Computed values

formula, space group, case, method, remark, result, experiment
KBe2BO3F2, R-3c, -, HSE06+D3(BJ), -, calculated direct band gap 8.052 eV, KBe2BO3F2 (R32): optical gap = 8.43 eV (UV absorption edge)
rhombohedral Mn2NiCuSb2, R3m, -, r²SCAN, -, DOS within ~0.2 eV of EF 0.190 states/eV per atom; spin polarization P close to the Fermi level 66.64 %; largest on-site spin moment 4.141 μB, -
monoclinic Al2GeSiO7, Cm, "-2.25% biaxial strain in (001), no Poisson relaxation", HSE06@PBE, -, calculated direct band gap 5.891 eV, -
cubic Fe3Sb, Pm-3m, -, PBE, -, mean atomic volume 14 Å^3/atom, -
orthorhombic BaSrZrSnO6, Pmmm, -, SevenNet-0 (machine-learned potential), -, mean atomic volume 15 Å^3/atom, -
Hf6S10TeSe, -, "2D form, under an in-plane biaxial strain of +1%", PW91, doubtful, E_vac − E_CBM 5.1 eV, -
BaSnO2F2, R3m, -, SevenNet-0 (machine-learned potential), without LO-TO splitting, highest-frequency Γ mode without LO–TO splitting 610 cm-1, -
cubic antiperovskite lithium oxychloride, -, (111) plane strained biaxially by +2.25%, HSE06, -, calculated energy gap 6.4 eV, -
hexagonal TaNbN2, P-6, -, PBEsol, -, DOS within ~0.4 eV of EF 0.119 states/eV per atom, -
orthorhombic Na3CoNiO4, Cmcm, -, PBE+U, -, largest on-site spin moment 1.790 μB, -
orthorhombic Hf2TiSiO8, Cmm2, (100) plane strained biaxially by +2%, PBE, -, mean atomic volume 11 Å^3/atom, -
AuCr2GaO4, C2/m, -, PBE, not the ground state, average Ga-site bond length (2 nearest neighbors) 2.164 Å, -
tetragonal Mg2CdZnS4, I-42m, (001) plane strained biaxially by +2.4%, HSE06@PBE, -, calculated direct band gap 3.118 eV, -
tetragonal ZrCd2, I4/mmm, -, PBE, without LO-TO splitting, highest-frequency Γ mode without LO–TO splitting 147 cm-1, -
monoclinic SnGe2Si2, Cm, (100) plane strained biaxially by -2%, MACE-MPA-0 (machine-learned potential), -, mean atomic volume 24 Å^3/atom, -
zirconium diselenide, -, 2D form, PBE, -, valence band maximum below the vacuum level 5.6 eV, -